Simulation summary

YbNi$_2$Si$_2$ in I4/mmm, no. 139 / r2SCAN (remark: doubtful) / lattice parameter a: 3.917 Å / c lattice constant: 9.557 Å
Hg$_2$Zn$_4$S$_5$Se in R3m, no. 160, -1% biaxial strain parallel to (0001) / HSE06 / lattice parameter a: 3.936 Å / c lattice constant: 59.30 Å / ρ$_{calc}$: 5.647 g/cm^3 / nearest-neighbor distance averaged over all atoms: 2.380 Å / shortest Se–neighbor distance in the first coordination shell: 2.438 Å / maximum first-shell bond length around selenium: 2.619 Å
Ga2AlNP2 in Imm2 / r2SCAN / lattice parameter a: 3.613 Å / unit cell dimension b: 3.671 Å / c lattice constant: 15.08 Å / ρ$_{calc}$: 4.023 g/cm^3 / nearest-neighbor distance averaged over all atoms: 2.163 Å / shortest N–neighbor distance in the first coordination shell: 1.994 Å
CaMgPH in R$\bar{3}$m, no. 166 / HSE06 / lattice parameter a: 4.198 Å / c lattice constant: 29.16 Å / ρ$_{calc}$: 2.157 g/cm^3 / nearest-neighbor distance averaged over all atoms: 2.265 Å / shortest P–neighbor distance in the first coordination shell: 2.517 Å / maximum first-shell bond length around phosphorus: 2.517 Å
HfZrCo$_2$Cd in C2, no. 5 / r2SCAN / lattice parameter a: 6.816 Å / unit cell dimension b: 7.332 Å / c lattice constant: 4.248 Å / ρ$_{calc}$: 10.01 g/cm^3 / nearest-neighbor distance averaged over all atoms: 2.470 Å / average nearest-neighbor distance around Cd (CN = 4): 2.630 Å
1T-vanadium diselenide, uniaxial strain ∥ [0001]: -1% / r²SCAN+D3(BJ) / lattice parameter a: 3.406 Å / c lattice constant: 6.019 Å / ρ$_{calc}$: 5.737 g/cm^3 / nearest-neighbor distance averaged over all atoms: 2.489 Å / shortest V–neighbor distance in the first coordination shell: 2.489 Å / maximum first-shell bond length around vanadium: 2.489 Å; vs expt.: unstrained VSe2 (CdI2 type, P-3m1): a = 3.36 Å
Cd$_4$SnS$_4$Te in R3m, no. 160 / r2SCAN / lattice parameter a: 3.987 Å / c lattice constant: 48.99 Å / ρ$_{calc}$: 6.087 g/cm^3 / nearest-neighbor distance averaged over all atoms: 2.780 Å
TiCoBi in F$\bar{4}$3m, no. 216 / r2SCAN / lattice parameter a: 5.989 Å / ρ$_{calc}$: 9.765 g/cm^3 / nearest-neighbor distance averaged over all atoms: 2.593 Å
LaCu2Zn2 in I4/mmm, +2% biaxial strain in the (110) plane / r2SCAN / lattice parameter a: 4.090 Å / c lattice constant: 10.89 Å / ρ$_{calc}$: 7.247 g/cm^3 / nearest-neighbor distance averaged over all atoms: 2.626 Å / shortest Zn–neighbor distance in the first coordination shell: 2.517 Å / maximum first-shell bond length around zinc: 2.517 Å
ordered PdAl$_{0.5}$Ga$_{0.5}$ in P4/mmm, no. 123 / r2SCAN / lattice parameter a: 4.290 Å / c lattice constant: 3.112 Å / ρ$_{calc}$: 8.973 g/cm^3 / nearest-neighbor distance averaged over all atoms: 2.650 Å
CsTiO$_6$Cl in P312, no. 149, -2.4% biaxial strain parallel to (0001) / r2SCAN / lattice parameter a: 4.780 Å / c lattice constant: 6.767 Å / ρ$_{calc}$: 3.872 g/cm^3 / nearest-neighbor distance averaged over all atoms: 1.841 Å / shortest Cl–neighbor distance in the first coordination shell: 1.661 Å / maximum first-shell bond length around chlorine: 1.661 Å
ordered Sn$_{0.25}$Si$_{0.75}$ in R$\bar{3}$m, no. 166, -1.5% biaxial strain parallel to (0001) / r2SCAN / lattice parameter a: 3.986 Å / c lattice constant: 40.09 Å / ρ$_{calc}$: 3.666 g/cm^3 / nearest-neighbor distance averaged over all atoms: 2.403 Å / shortest Si–neighbor distance in the first coordination shell: 2.343 Å / maximum first-shell bond length around silicon: 2.601 Å
MgCdHg3S5 in R3m / r2SCAN / lattice parameter a: 4.153 Å / c lattice constant: 50.63 Å / ρ$_{calc}$: 5.920 g/cm^3 / nearest-neighbor distance averaged over all atoms: 2.525 Å / shortest Mg–neighbor distance in the first coordination shell: 2.451 Å / maximum first-shell bond length around magnesium: 2.490 Å
zinc-blende cadmium sulfide, uniaxial strain ∥ [111]: -1.5% / r2SCAN / lattice parameter a: 5.873 Å / ρ$_{calc}$: 4.739 g/cm^3 / nearest-neighbor distance averaged over all atoms: 2.540 Å / shortest Cd–neighbor distance in the first coordination shell: 2.540 Å / maximum first-shell bond length around cadmium: 2.544 Å / mean strain normal to the load axis: 0.473 %; vs expt.: unstrained CdS (cubic, F-43m): density 4.83 g/cm³ (298 K); unstrained CdS (zincblende, F-43m): a = 5.82 Å (300 K)
SrCuH$_3$ in Cmc2$_1$, no. 36, under an applied pressure of 2.5 GPa / r2SCAN / lattice parameter a: 4.882 Å / unit cell dimension b: 10.74 Å / c lattice constant: 4.474 Å / ρ$_{calc}$: 4.367 g/cm^3 / nearest-neighbor distance averaged over all atoms: 1.781 Å / shortest H–neighbor distance in the first coordination shell: 1.604 Å
r-boron nitride / r²SCAN+rVV10 / lattice parameter a: 2.502 Å / c lattice constant: 9.681 Å / ρ$_{calc}$: 2.355 g/cm^3 / nearest-neighbor distance averaged over all atoms: 1.445 Å / shortest N–neighbor distance in the first coordination shell: 1.445 Å / maximum first-shell bond length around nitrogen: 1.445 Å; vs expt.: a = 2.504, c = 10.01 Å (r-BN), density 2.29 g/cm³ (r-BN)
ordered Sn$_{0.25}$Ge$_{0.625}$Si$_{0.125}$ in P3m1, no. 156, uniaxial strain ∥ [0001]: -1.5% / r2SCAN / lattice parameter a: 4.165 Å / c lattice constant: 13.43 Å / ρ$_{calc}$: 5.175 g/cm^3 / nearest-neighbor distance averaged over all atoms: 2.481 Å / shortest Sn–neighbor distance in the first coordination shell: 2.562 Å / maximum first-shell bond length around tin: 2.647 Å
Sc$_2$RuIn in P4/mmm, no. 123 / r2SCAN / lattice parameter a: 3.297 Å / c lattice constant: 7.117 Å / ρ$_{calc}$: 6.562 g/cm^3 / nearest-neighbor distance averaged over all atoms: 2.858 Å / shortest Ru–neighbor distance in the first coordination shell: 2.775 Å / maximum first-shell bond length around ruthenium: 2.775 Å; vs expt.: a = 3.303, c = 7.052 Å (293 K, diffraction)
ordered Hf$_{0.5}$Zr$_{0.5}$Au in Pmmm, no. 47 / PBEsol / lattice parameter a: 3.027 Å / unit cell dimension b: 4.000 Å / c lattice constant: 6.209 Å / ρ$_{calc}$: 14.66 g/cm^3 / nearest-neighbor distance averaged over all atoms: 2.942 Å
CsIrS₂ in P6₃/mmc, #194 / r2SCAN / lattice parameter a: 3.761 Å / c lattice constant: 14.60 Å / ρ$_{calc}$: 7.228 g/cm^3 / nearest-neighbor distance averaged over all atoms: 2.661 Å
In$_2$PbBr$_2$I$_2$ in C2/m, no. 12 / r2SCAN / lattice parameter a: 16.14 Å / unit cell dimension b: 4.470 Å / c lattice constant: 8.228 Å / ρ$_{calc}$: 5.160 g/cm^3 / nearest-neighbor distance averaged over all atoms: 3.175 Å / ∠(a, c) of the conventional cell: 112.8 deg
MoN$_2$F$_4$ in P$\bar{1}$, no. 2, under an applied pressure of 4 GPa / r²SCAN+rVV10 / lattice parameter a: 3.245 Å / unit cell dimension b: 4.148 Å / c lattice constant: 6.926 Å / ρ$_{calc}$: 3.598 g/cm^3 / nearest-neighbor distance averaged over all atoms: 1.682 Å / shortest N–neighbor distance in the first coordination shell: 1.093 Å
Co$_5$Si in Amm2, no. 38 / r2SCAN / lattice parameter a: 4.055 Å / unit cell dimension b: 7.408 Å / c lattice constant: 4.276 Å / ρ$_{calc}$: 8.345 g/cm^3 / nearest-neighbor distance averaged over all atoms: 2.444 Å / average nearest-neighbor distance around Si (CN = 12): 2.466 Å
ordered Cs$_{0.4}$Li$_{0.6}$I in C2/m, no. 12, under an applied pressure of 2 GPa / PBEsol / lattice parameter a: 16.05 Å / unit cell dimension b: 4.463 Å / c lattice constant: 10.21 Å / ρ$_{calc}$: 4.620 g/cm^3 / nearest-neighbor distance averaged over all atoms: 2.872 Å / shortest Li–neighbor distance in the first coordination shell: 2.644 Å; vs expt.: Cs0.4Li0.6I (C2/m): a = 16.668, b = 4.721, c = 10.987 Å (on the paper's own axes)